Calculated properties

Measurements on Ta (Im-3m) find a = 3.303 Å (body-centered cubic, 293 K) and a density of 16.6 g/cm³ (cubic).
Task: estimate the PBE result for tantalum (Ta) (Im-3m).
Answer: unit cell dimension a 3.321 Å, mass density 16.40 g/cm^3, average nearest-neighbor distance 2.876 Å and shortest interatomic distance 2.876 Å

Q: What does PBEsol give for La4N3H3 (P2/m) (remark: doubtful)?
A: The hole conductivity effective mass (directional harmonic mean) is 1.230 m0.

In experiments on LaSbTe (P4/nmm), a = 4.44 Å.
Task: estimate the PBEsol result for LaSbTe (P4/nmm).
Answer: unit cell dimension a 4.362 Å, unit cell dimension c 9.477 Å, mass density 7.152 g/cm^3, average nearest-neighbor distance 3.168 Å and shortest interatomic distance 3.084 Å

Task: estimate the PBE result for Bi incorporated on the Nb sublattice in niobium monoxide (NbO) (Pm-3m) (1 out of 12).
Answer: density of states within about 0.4 eV of the Fermi energy 0.405 states/eV per atom

Experimentally, VO2 (P21/c) has a formation enthalpy of -713 kJ/mol (298 K).
Q: What does r2SCAN give for VO2(B) (C2/m) (remark: doubtful: it includes the strain energy of another functional's geometry)?
A: The formation energy is -2.6 eV atom⁻¹.

Q: What does PBE give for PdAg2ZnAl4(010) surface (Amm2) (d_slab = 5.9 Å)?
A: The calculated energy band gap is 0.0 eV.

Task: estimate the PBEsol result for InScZnO4 (R3m).
Answer: formation energy -2.2 eV atom⁻¹

Q: What does HSE06@PBE give for ordered WS0.25Se1.75 (P3m1)?
A: The calculated widest band gap in the vicinity of the Fermi level is 1.175 eV and the calculated E_gap (HOMO-LUMO) is 1.175 eV.

Q: What does PBEsol give for a neutral O vacancy (site 5 of 8) in Ga3AlGeO8 (Cm) (26-atom simulation cell, with respect to the elemental phases)?
A: The defect formation energy is 5.8 eV.

Q: What does PBEsol give for TiCrSe2(11-20) surface (P-3m1) (d_slab = 7.1 Å)?
A: The E_surf is 0.7 J/m².

Task: estimate the PBEsol result for WSnS2Te2(110) surface (Imm2) (d_slab = 10.7 Å).
Answer: E_surf 0.2 J/m²

Q: What does PBEsol give for Mn2NiAuSb2(11-20) surface (R3m) (d_slab = 8.6 Å)?
A: The calculated energy band gap is 0.0 eV.

Q: What does rev-vdW-DF2 give for a two-dimensional crystal of hexagonal graphite (carbon) (2L)?
A: The energy of cleavage is 0.4 J/m².

Q: What does PBE give for KRbSn2O3 (R-3m)?
A: The unit cell dimension a is 6.166 Å and the unit cell dimension c is 15.12 Å.

Task: estimate the r2SCAN result for the neutral O interstitial in delta3-molybdenum mononitride (supercell of 32 atoms, under nitrogen-rich conditions) (remark: doubtful: it includes the strain energy of another functional's geometry).
Answer: defect formation energy 4.2 eV

Q: What does PBE+D3(BJ) give for Ta incorporated on the W sublattice (next to 5 S and 1 Te) in ordered WS1.25Te0.75 (Cm) (1 out of 8)?
A: The unit cell dimension a is 26.27 Å, the lattice parameter b is 3.296 Å, the unit cell dimension c is 5.666 Å, the avg. dopant–NN distance (6 neighbors) is 2.502 Å and the relative variation of the volume per atom is 0.448 %.